First-principles data

HSE06+D3 gives CO2 (space group Pa-3) (at 1.5 GPa) a cell volume per atom of 13.4 Å^3/atom. Measurements on CO2 (Pa-3) at ambient pressure find a volume of 14.82 Å³/atom (150 K, diffraction).
PET-MAD-S 1.6 (machine-learned potential) gives Rb2NbCl6 (space group Fm-3m) a cell volume per atom of 28.5 Å^3/atom.
PET-OMat-S (machine-learned potential) predicts that Co3CuTi2 (space group P3m1) (at 4.5 GPa) has a cell volume per atom of 12.4 Å^3/atom.
SOGGA predicts that Pb2LaTaO6 (space group R-3) has a Hill shear modulus of 41.23 GPa, an E_Hill of 109.5 GPa, a C11 of 177.2 GPa, a C12 of 104.5 GPa and a C13 of 68.47 GPa.